CsCl-type AuZn by CHGNet 0.3.0 (machine-learned potential) => incompressibility 102 GPa [experimental value: bulk modulus = 138.4 GPa (single crystal, from measured elastic constants)]